{"formula": "Pb2ZrTiO6", "sg": "P4mm", "xc": "HSE06 hybrid DFT", "calculated widest gap in the density of states around E_F [eV]": 3.756, "calculated energy gap between occupied and unoccupied states [eV]": 3.756}
{"formula": "stishovite (SiO2)", "sg": "P42/mnm", "case": "P substituting for O, 1 in 16", "xc": "DFT (PBEsol)", "remark": "doubtful", "calculated widest gap in the density of states around E_F [eV]": 1.348, "experiment": "undoped SiO2 (P42/mnm): optical gap = 8.75 eV (single crystal, 290 K, optical absorption threshold)"}
{"formula": "La3YO6", "sg": "No. 156", "case": "neutral Vac_O (site 5 of 6), 30-site supercell", "xc": "HSE06@PBE", "calculated widest gap in the density of states around E_F [eV]": 3.760, "calculated energy gap between occupied and unoccupied states [eV]": 1.665}
{"formula": "Ba2AlTaO6", "sg": "No. 225", "case": "Hf_Al, 1-in-4 replacement", "xc": "HSE06+D3(BJ)", "calculated widest gap in the density of states around E_F [eV]": 4.658, "calculated energy gap between occupied and unoccupied states [eV]": 0.000}
{"formula": "Y3Sc2InN6", "sg": "No. 156", "case": "Mg_Y (site 3 of 3), 1-in-9 replacement", "xc": "r2SCAN meta-GGA", "calculated widest gap in the density of states around E_F [eV]": 1.032, "calculated energy gap between occupied and unoccupied states [eV]": 0.000}
{"formula": "Cd2SSe", "sg": "No. 156", "case": "P_S, 1-in-9 replacement", "xc": "HSE06 hybrid DFT", "calculated widest gap in the density of states around E_F [eV]": 1.271, "total magnetization of the cell [Bohr magnetons]": 1, "largest on-site spin moment [Bohr magnetons]": 0.153}
{"formula": "SrTiO3", "sg": "No. 123", "case": "neutral Vac_Sr, (001)-oriented, in-plane biaxial strain of +1.5%, supercell size 30 atoms", "xc": "DFT-LDA", "calculated widest gap in the density of states around E_F [eV]": 1.843, "calculated energy gap between occupied and unoccupied states [eV]": 0.000, "experiment": "undoped SrTiO3 (perovskite, Pm-3m): band gap = 3.25 eV (indirect)"}
{"formula": "BaPbAlTaO6", "sg": "No. 119", "case": "N_O, 1-in-18 replacement", "xc": "HSE06 hybrid DFT", "calculated widest gap in the density of states around E_F [eV]": 2.483, "calculated energy gap between occupied and unoccupied states [eV]": 0.000, "total magnetization of the cell [Bohr magnetons]": 1, "largest on-site spin moment [Bohr magnetons]": 0.718}
{"formula": "In3GaSe3S", "sg": "P3m1", "case": "Cd substituting for Ga, under -1.6% of biaxial strain in the (0001) plane (on the ordered crystal's own axes), 1 in 4", "xc": "PBEsol+D3(BJ)", "calculated widest gap in the density of states around E_F [eV]": 0.676, "calculated energy gap between occupied and unoccupied states [eV]": 0.000}
{"formula": "diamond cubic Si", "case": "neutral O_i, 54-site supercell", "xc": "HSE06@PBE", "remark": "doubtful: the step to a band edge, which was taken from another method's bands, may not hold here", "calculated widest gap in the density of states around E_F [eV]": 1.240, "calculated energy gap between occupied and unoccupied states [eV]": 1.240, "experiment": "undoped Si (cubic, Fd-3m): band gap = 1.12 eV (298 K)"}
{"formula": "Al2O3", "sg": "No. 160", "case": "neutral Al_i, 35-site supercell", "xc": "DFT (PBEsol)", "calculated widest gap in the density of states around E_F [eV]": 1.534, "calculated energy gap between occupied and unoccupied states [eV]": 0.524, "experiment": "undoped Al2O3 (α (sapphire), R-3c): band gap = 8.8 eV"}
{"formula": "SnGeS3Se", "sg": "No. 1", "case": "Br_S (site 1 of 3), 1-in-18 replacement", "xc": "r2SCAN meta-GGA", "calculated widest gap in the density of states around E_F [eV]": 0.792, "calculated energy gap between occupied and unoccupied states [eV]": 0.627}